Simulation summary

compound, symmetry, case, theory, remark, result, measured
ordered In0.75Ga0.25Te0.5Se0.5, P3m1, +2.4% biaxial strain parallel to (0001), r2SCAN+D3(BJ), -, volume per atom 32.4 Å^3/atom, -
cuprite (Cu2O), -, +3% uniaxial deformation along [111], HSE06, -, calculated smallest valence-to-conduction band gap at the same k-point 2.007 eV, "unstrained Cu2O (cubic, Pn-3m): band gap 2.17 eV (298 K)"
rocksalt AgF, Fm-3m, -, LDA, -, volume per atom 13.7 Å^3/atom, volume 14.89 Å³/atom (diffraction)
ordered SrPd2AsSb0.5P0.5, P4mm, "+2.4% biaxial strain in (100), no Poisson relaxation", PET-MAD-S 1.6 (machine-learned potential), -, elastic strain energy 13.71 meV per atom; average in-plane stress (tensile positive) 4.236 GPa, -
Hf2 Ta1 Y1, Pmm2, -, AM05, -, density of electronic states g(E) within roughly 0.2 eV on either side of the Fermi level 0.973 states/eV per atom, -
Cr1 Mo1 S4, P-6m2, -1.2% biaxial strain parallel to (0001), LDA, without LO-TO splitting, top zone-centre optical mode 512 cm-1, -
Al2O3, C2/c, -, PBE0@PBE, -, calculated band-gap energy 7.20 eV, "Al2O3 (sapphire, R-3c): band gap 9.0 eV"
CaAgScN2, R3m, on the lattice of CaTlScN2, PBEsol, -, ⟨d_NN⟩ 2.215 Å; mean distance between the silver site and the 3 closest atoms 2.289 Å, -
GaAl5N6, P3m1, -, HSE06@PBE, -, calculated smallest valence-to-conduction band gap at the same k-point 4.586 eV, -
ordered Mg0.5Zn0.5O, R-3m, -, PBEsol, -, calculated band-gap energy 2.58 eV, "Mg0.5Zn0.5O (alloy, P63mc): band gap 4.5 eV (film)"
cuprostibite (Cu2Sb), -, -, LAK, -, density of electronic states g(E) within roughly 0.2 eV on either side of the Fermi level 0.264 states/eV per atom, -
B2 LiMg, Pm-3m, -, PBE, -, bulk modulus B_0 26 GPa, -
F1 H2 La1, P6/mmm, +0.8% uniaxial deformation along [11-20], LDA, -, calculated band-gap energy 1.67 eV, -
ordered Ta0.5Nb0.5P, Imm2, -, MS2, doubtful: it includes the strain energy of another functional's geometry, formation energy -0.98 eV/atom, -
ordered InSe0.75S0.25, P3m1, -, HSE06, -, calculated smallest valence-to-conduction band gap at the same k-point 1.218 eV, -
Co3 Pt1 Si4, R3, +2% uniaxial deformation along [0001], PBE, -, density of electronic states g(E) within roughly 0.2 eV on either side of the Fermi level 0.441 states/eV per atom; elastic strain energy 3.345 meV per atom; applied uniaxial stress (σ > 0 for tension) 4.604 GPa, -
Mo2SeTe3, P3m1, -1.6% uniaxial strain along [0001], GW (G0W0 from PBEsol), -, calculated band-gap energy 0.83 eV, -
Zn2GaIn3O8, R-3m, -2.4% biaxial strain in the (0001) plane, r²SCAN, -, calculated smallest valence-to-conduction band gap at the same k-point 2.198 eV, -
rocksalt SnS, -, -, WC, -, modulus of rigidity (Hill average) 34.17 GPa; Young's modulus (Voigt–Reuss–Hill average) 87.04 GPa; C11 156.7 GPa; C12 17.82 GPa; C44 20.34 GPa; VRH Poisson's ratio 0.274, "SnS (Pnma): shear modulus 14.5 GPa (ultrasonic pulse echo), Young's modulus 39.6 GPa (ultrasonic pulse echo), Poisson's ratio 0.37 (ultrasonic pulse echo)"
ordered Hf0.5Zr0.5O2, Pmmn, +3% uniaxial deformation along [010], PBE, -, cell parameter a 3.716 Å; unit-cell parameter b 3.545 Å; c 10.48 Å; D_calc 8.026 g/cc; ⟨d_NN⟩ 2.075 Å; shortest Zr–X distance (X in the first shell) 2.060 Å, -
Hf1 O6 Pb1 Zn2, R3, -, revPBE, doubtful: it includes the strain energy of another functional's geometry, formation energy -1.66 eV/atom, -
ordered Ga0.5Al0.5BN2, P3m1, at p = 4 GPa, rev-vdW-DF2, -, volume per atom 8.0 Å^3/atom, -
β-Si3N4, -, P63 starting geometry, vdW-DF, -, volume per atom 10.9 Å^3/atom, volume 10.42 Å³/atom (diffraction)
hexagonal WC, -, "[1-100], [11-20] shear strain component = +1.2%", PBEsol, without LO-TO splitting, top zone-centre optical mode 625 cm-1, -
rutile HfO2, -, "+3.6% biaxial strain in (001), no Poisson relaxation", HSE06@PBE, -, calculated band-gap energy 5.55 eV, unstrained HfO2 (phase not stated): band gap 5.5 eV (approximate)
Ba2 Mn1 O6 Sn1, P-3m1, +1% uniaxial deformation along [0001], MACE-MPA-0 (machine-learned potential), -, elastic strain energy 0.921 meV per atom; applied uniaxial stress (σ > 0 for tension) 1.855 GPa, -
cubic SrZrO3, Pm-3m, -, PBEsol, -, volume per atom 14.0 Å^3/atom, SrZrO3 (Pnma): volume 13.79 Å³/atom (diffraction)
Ag1 B4 Na7 O10, P1, -, MACE-MPA-0 (machine-learned potential), -, modulus of rigidity (Hill average) 21.14 GPa; Young's modulus (Voigt–Reuss–Hill average) 55.60 GPa; VRH Poisson's ratio 0.315; isotropic aggregate V_P 5.164 km/s; transverse sound velocity v_t of the polycrystalline aggregate 2.684 km/s; Debye temperature from elastic constants 389.1 K, -
Pd2InAl3, Fmm2, -1% biaxial strain in the (100) plane, PBEsol, -, cell parameter a 5.457 Å; unit-cell parameter b 8.799 Å; c 8.391 Å; D_calc 6.736 g/cc; ⟨d_NN⟩ 2.620 Å; shortest Pd–X distance (X in the first shell) 2.586 Å, -
Al8 Ba1 Eu1, Cmmm, -, MACE-MPA-0 (machine-learned potential), -, bulk modulus B_0 56 GPa, -
Pt1 Se2, -, "free-standing 2D crystal, uniaxial strain of +1% in the sheet plane, transverse to the shortest primitive vector", PBEsol, -, ionization energy 5.70 eV, -
TiMo7, P2/m, +5.4% shear strain between [100] and [010], EAM (force field), -, elastic strain energy 15.76 meV per atom; shear stress 5.834 GPa, -